First-principles data

Calculations on cubic NaAu intermetallic (Fd$\bar{3}$m) with GGA-PBE yield a volumetric mass density of 8.87 g/cm3, an energy relative to competing phases of 32 meV/atom, an E$_{coh}$ of 2.36 eV per atom and a DOS at the Fermi level of 0.30 per eV per atom. Calculations on monoclinic UB$_2$O$_6$ (C2/c) with r2SCAN+rVV10 yield an energy relative to competing phases of -12 meV/atom. Calculations on Ag(NO2)2 (C2/m) with r²SCAN yield a volumetric mass density of 3.20 g/cm3, an energy relative to competing phases of 106 meV/atom and an E$_{coh}$ of 3.55 eV per atom. Calculations on Mn₃NiZnIn (P3m1) with r²SCAN yield a V/N of 15 Å3/atom. With r²SCAN, we obtain for Lu2Co17 (R-3m) a volumetric mass density of 9.60 g/cm3, an energy relative to competing phases of -6 meV/atom, an E$_{coh}$ of 4.77 eV per atom and a DOS at the Fermi level of 0.84 per eV per atom. In experiments on Lu2Co17 (Th2Ni17 type, P63/mmc), the density is 9.29 g/cm³ (X-ray density). Calculations on CsLi2(OH)3 (P21/m) with r²SCAN yield a net magnetization of 0.0 μB/atom. With r²SCAN, we obtain for rhombohedral gallium titanium nitride Ga$_2$Ti$_5$N$_3$ (R$\bar{3}$m) a V/N of 12 Å3/atom. With r2SCAN+rVV10, we obtain for NaBiTi2O6 (Cmc21) a volumetric mass density of 5.81 g/cm3, an energy relative to competing phases of 19 meV/atom and an E$_{coh}$ of 5.75 eV per atom. In the lab, Na0.5Bi0.5TiO3 (alloy, rhombohedral perovskite, R3c) shows a density of 6.01 g/cm³ (ceramic, X-ray density, powder XRD Rietveld). With r²SCAN, we obtain for tetragonal zirconium antimonide Zr$_2$Sb (I4/mmm) a V/N of 23 Å3/atom. With r2SCAN+rVV10, we obtain for orthorhombic lithium barium beryllium arsenide Li$_2$Ba$_2$BeAs$_4$ (Ibam) a net magnetization of 0.0 μB/atom. Calculations on Rb2MnCrO4 (Pc) with r²SCAN yield a V/N of 17 Å3/atom. With r2SCAN+rVV10, we obtain for tetragonal rubidium gold iodide Rb$_2$AuI$_7$ (I4/mmm) a volumetric mass density of 4.60 g/cm3, an energy relative to competing phases of 54 meV/atom and an E$_{coh}$ of 2.25 eV per atom. Calculations on BaLaCoO4 (Cmmm) with r²SCAN (remark: the magnetic order is undecided) yield a net magnetization of 0.0 μB/atom. With r2SCAN+D4, we obtain for trigonal Li$_4$BiSe$_2$I$_3$ (P3m1) a theoretical electronic band gap of 1.5 eV. With r2SCAN+rVV10, we obtain for orthorhombic Li$_2$NiO$_2$ a formation energy from the elements of -1.7 eV per atom. Calculations on ZrSe3 (P21/m) with HSE yield a theoretical electronic band gap of 1.0 eV. In experiments on it, the optical gap is 1.25 eV (ZrSe3 type). With r²SCAN, we obtain for orthorhombic Li$_3$Zn$_2$B$_2$O$_5$(BO$_3$) (Amm2) a volumetric mass density of 3.44 g/cm3, an energy relative to competing phases of 58 meV/atom and an E$_{coh}$ of 5.33 eV per atom. With GGA-PBE, we obtain for hexagonal MnPdGa intermetallic (P6$_3$/mmc) a V/N of 15 Å3/atom. Calculations on monoclinic potassium manganese vanadium oxide K$_2$Mn$_3$V$_8$O$_{17}$ (C2) with r2SCAN+U (remark: the magnetic order is undecided) yield a net magnetization of 0.4 μB/atom. With r²SCAN, we obtain for tetragonal rhenium aluminum germanide ReAlGe (P4/nmm) a volumetric mass density of 11.04 g/cm3, an energy relative to competing phases of 44 meV/atom and an E$_{coh}$ of 5.22 eV per atom. Calculations on monoclinic cobalt manganese sulfide CoMn$_4$S$_8$ (C2/m) with GGA-PBEsol yield a formation energy from the elements of -0.6 eV per atom. With r2SCAN+rVV10, we obtain for hexagonal EuB$_2$O$_3$F$_2$ (P6$_3$cm) a theoretical minimum vertical gap between the valence and conduction bands of 2.54 eV. With r²SCAN, we obtain for orthorhombic chromium niobium nitride Cr$_2$NbN$_3$ (Immm) a formation energy from the elements of -0.9 eV per atom. Calculations on KAuBr3 (C2/m) with HSE yield a theoretical minimum vertical gap between the valence and conduction bands of 1.01 eV. Calculations on tetragonal zirconium tantalum sulfide Zr$_2$Ta$_7$S (P4/nmm) (nonmagnetic calculation) with GGA-PBE yield a formation energy from the elements of -0.3 eV per atom. With r²SCAN, we obtain for rhombohedral LiScGe$_2$O$_6$ (R3) a B of 156 GPa, a G of 91 GPa and a Young's modulus E of 230 GPa. In the lab, LiScGe2O6 (P21/c) shows a bulk modulus of 85.6 GPa (single crystal, single-crystal X-ray diffraction in a diamond-anvil cell). With r2SCAN+U, we obtain for triclinic cesium cobalt oxide Cs$_4$Co$_4$O$_9$ (P1) a V/N of 21 Å3/atom. With r²SCAN, we obtain for cubic LiMgRhAu intermetallic (F$\bar{4}$3m) a volumetric mass density of 9.48 g/cm3, an energy relative to competing phases of 57 meV/atom, an E$_{coh}$ of 3.48 eV per atom and a DOS at the Fermi level of 0.23 per eV per atom. Calculations on cotunnite PbCl$_2$ (Pnma) with HSE yield a formation energy from the elements of -1.2 eV per atom. In the lab, it shows a formation enthalpy of -359.6 kJ/mol (PbCl2 structure). With r²SCAN, we obtain for perovskite CuSeO3 (Pnma) a volumetric mass density of 5.37 g/cm3, an energy relative to competing phases of 15 meV/atom and an E$_{coh}$ of 3.76 eV per atom. With r²SCAN, we obtain for orthorhombic GdRe$_4$GeB (Cmmm) a V/N of 15 Å3/atom. Calculations on rhombohedral potassium neodymium sulfide KNdS$_2$ (R$\bar{3}$m) with HSEsol yield a formation energy from the elements of -2.1 eV per atom.